* LiNi5P (P4/mmm, tetragonal), uniaxially strained by +3% along [110]: r²SCAN+rVV10 volume per atom 11.1 Å³/atom
* C2Cr3 (P4/mbm, tetragonal): PBEsol (remark: doubtful: the cell's symmetry or starting geometry may have kept it from a lower structure) volume per atom 8.2 Å³/atom [observed: C2Cr3 (Pnma): volume 8.98 Å³/atom (diffraction)]
* AlCuF4 (P-43m, cubic), under 4 GPa: PET-MAD-S 1.6 (machine-learned potential) volume per atom 12.8 Å³/atom
* ZrSnSSe3 (Cm), +0.8% biaxial strain in the (100) plane: rev-vdW-DF2 volume per atom 25.9 Å³/atom
* InGaPAs (Cm), +2% uniaxial strain along [001]: r2SCAN volume per atom 24.5 Å³/atom
* MgPb3Se6Sn2 (P3m1, trigonal), uniaxially strained by +1% along [11-20]: r2SCAN volume per atom 27.4 Å³/atom
* ordered Si0.125Ge0.875N2 (R-3, rhombohedral): r2SCAN volume per atom 8.4 Å³/atom
* FeNiTaTi (F-43m, cubic): r²SCAN+rVV10 (remark: doubtful) volume per atom 13.8 Å³/atom
* Pt3Ta (Pm-3m, cubic), biaxial ε∥ = +1%, (110) plane: SevenNet-0 (machine-learned potential) volume per atom 16.1 Å³/atom [observed: unstrained Pt3Ta (Pmmn): volume 15.39 Å³/atom (diffraction)]
* C2Cl4N3P (Cmcm): SevenNet-l3i5+D3(BJ) (machine-learned potential) volume per atom 19.9 Å³/atom
* Ge2HfMo2Ta (P4mm, tetragonal): PBEsol volume per atom 16.4 Å³/atom
* C8H8BrNO2 (P2_1, monoclinic): r²SCAN+D3(BJ) volume per atom 10.3 Å³/atom [observed: volume 10.97 Å³/atom (296 K, diffraction)]
* Bi2GeHg (I-42d, tetragonal), uniaxially strained by +1.6% along [110]: PBEsol volume per atom 34.6 Å³/atom
* GaInLaPd2Sc (P2_1/m, monoclinic): PBEsol volume per atom 20.5 Å³/atom
* Rb2AgHoF6 (P4/mmm): SevenNet-0 (machine-learned potential) volume per atom 20.2 Å³/atom
* CGe5Si4 (Imm2, orthorhombic), biaxial ε∥ = +3%, (001) plane: r2SCAN volume per atom 19.9 Å³/atom
* ordered In0.5Ga0.5P0.75Sb0.25 (Cm, monoclinic): GFN1-xTB (tight binding) volume per atom 25.2 Å³/atom
* CGe2Sn3 (P-4m2, tetragonal): r2SCAN volume per atom 24.1 Å³/atom
* B-O5Ta2 (C2/c, monoclinic): PBEsol volume per atom 12.0 Å³/atom [observed: O5Ta2 (Pmmm): volume 12.73 Å³/atom (diffraction)]
* Ba2BiHgSb (Cmc2_1, orthorhombic): SevenNet-l3i5 (machine-learned potential) volume per atom 40.9 Å³/atom
* MoPd3Ni (C2/c): EAM (force field) volume per atom 14.7 Å³/atom
* N2NbV (Pmm2, orthorhombic): vdW-DF volume per atom 10.2 Å³/atom
* AgCu5P (P4/mmm, tetragonal): PBEsol volume per atom 13.1 Å³/atom
* Pd6Se (R-3m, rhombohedral): PET-OMat-S (machine-learned potential) volume per atom 15.7 Å³/atom
* stannite-type Cu2HgSnTe4, biaxial ε∥ = +1.5%, (100) plane: r2SCAN volume per atom 30.6 Å³/atom
* CoPtSi2 (Pmc21): vdW-DF-C09 volume per atom 13.3 Å³/atom
* LiTe2Yb (Imma, orthorhombic): r2SCAN volume per atom 27.6 Å³/atom
* Nb3MoSe2Te6 (P3m1): r²SCAN+rVV10 volume per atom 25.6 Å³/atom
* Ta7Cu6 (R-3m): PBEsol volume per atom 14.7 Å³/atom
* MoRh (Amm2, orthorhombic): PBEsol volume per atom 14.4 Å³/atom
* Al5Ni3 (C2/m, monoclinic): PBEsol volume per atom 13.0 Å³/atom
* F6InLi2Rb (R-3, rhombohedral): SevenNet-0 (machine-learned potential) volume per atom 16.6 Å³/atom